First-principles data

[BLYP] tetragonal NiTa2O6 [P42/mnm, #136]: cell volume per atom = 11.9 Å3/atom [measured: volume = 11.33 Å³/atom (diffraction)]
[PET-OMat (a learned potential that was trained on PBE), at its own relaxed structure and not DFT's] Si-wadeite (K2Si4O9): formation energy = -2.62 eV/atom [measured: K2Si4O9 (phase not stated): formation enthalpy = -1035 kcal/mol (298 K, crystalline, from the elements)]
[r2SCAN0] Y2C electride [R-3m, #166]: net spin moment = 0.00 μ_B/atom
[DFT-PBE] cubic CoSb3 [Im-3, #204]: theoretical band gap = 0.15 eV [measured: band gap = 0.04 eV (skutterudite, single crystal, Shubnikov-de Haas)]